Calculated properties

Compound; Symmetry; System; Theory; Remark; Computed electronic band gap [eV]; lab value
In3S2; C2/m; -; r2SCAN; -; 0.00; -
CuHg2InTe4; Cm; +2.4% biaxial strain in the (010) plane; PBEsol; -; 0.00; -
orthorhombic MgRuSn; Pmmm, #47; on the lattice of MgRuGa; PBEsol; -; 0.00; -
hexagonal ordered W0.5Mo0.5S2; P-6m2, #187; +3% biaxial strain in the (0001) plane; N12-SX; -; 0.71; unstrained W0.5Mo0.5S2 (alloy, P63/mmc): band gap 1.4 eV (photoluminescence at ambient conditions)
cubic CoNi3Si8; Pm-3m, #221; -; HISS; -; 0.00; -
monoclinic Rb2GeSeTe; P2_1/m, #11; on the lattice of K2GeSeTe; PBEsol; -; 0.85; -
BaC2; C2/c; -; HSE06; -; 3.25; -
monoclinic Ba6SeTe3S2; C2, #5; -; DD-r²SCANH; -; 2.92; -
tetragonal CdZn2S3; I-4m2, #119; +3% biaxial strain in the (001) plane, other dimensions held; PBEsol; -; 1.40; -
trigonal InGaAlN3; P3m1, #156; -; HSE06; -; 1.95; -
tetragonal Li2MgHgBi2; P-4m2, #115; -; SOGGA; -; 0.00; -
monoclinic BeZnI2Br2; C2, #5; -; LAK; -; 4.23; -
double perovskite Ba2HoSbO6; -; -1.5% biaxial strain in the (001) plane; HSE06; not the ground state; 5.56; -
trigonal Y3PdAg2; P-3m1, #164; on the lattice of Y3PdZn2; HSE12s; -; 0.00; -
tetragonal NbRhZn; I4mm, #107; -; r2SCAN; -; 0.00; -
KNa5O2S; Cm; -; HSE06; -; 2.27; -